Compound & Space group & measured & Method & Shear modulus [GPa] & Young's modulus [GPa] \\
\hline
BaCuScSe3 & Cmcm & - & DFT-r2SCAN & 32 & 80 \\
Cs$_{3}$VO$_{3}$(O$_{2}$) & P2$_{1}$2$_{1}$2$_{1}$ & - & DFT-r2SCAN & 8 & 23 \\
Ni$_{8}$PdPt$_{3}$Ir$_{4}$O$_{32}$ & Pmm2 & - & DFT-r2SCAN & 77 & 203 \\
Sc$_{4}$As$_{2}$S$_{3}$ & P-3m1 & - & r2SCAN+rVV10 & 28 & 71 \\
NaSc5Ir4Ag2 & P4/mmm & - & DFT-r2SCAN & 45 & 117 \\
Mn$_{5}$GeB$_{2}$ & I4/mcm & - & DFT-r2SCAN & 111 & 257 \\
PbSc$_{2}$ZrS$_{6}$ & C2/m & - & r2SCAN+rVV10 & 32 & 79 \\
Sc6TaTe7I7 & P-3 & - & r2SCAN+D4 & 12 & 30 \\
K$_{2}$Ni$_{9}$In$_{7}$Sb$_{4}$ & R-3m & - & r2SCAN+rVV10 & 22 & 58 \\
Sb$_{2}$Te$_{3}$ & Pmma & Sb2Te3 (R-3m): shear modulus 18 GPa (polycrystal, 300 K, resonant ultrasound), Young's modulus 45 GPa (polycrystal, 300 K, resonant ultrasound) & r2SCAN+rVV10 & 18 & 44 \\
PdHf$_{7}$O$_{16}$ & P1 & - & DFT-r2SCAN & 99 & 260 \\
BaIrSi & Cmce & - & DFT-r2SCAN & 25 & 68 \\
Co$_{8}$TaSe$_{18}$ & R-3m & - & r2SCAN+rVV10 & 24 & 64 \\
Mo$_{3}$GaSi$_{5}$ & P3$_{2}$21 & - & DFT-r2SCAN & 162 & 388 \\
Cu16Cd8Sn7MoTe24Se8 & Cm & - & r2SCAN+rVV10 & 20 & 54 \\
WSi$_{2}$O$_{7}$ & P42$_{1}$2 & - & DFT-r2SCAN & 45 & 114 \\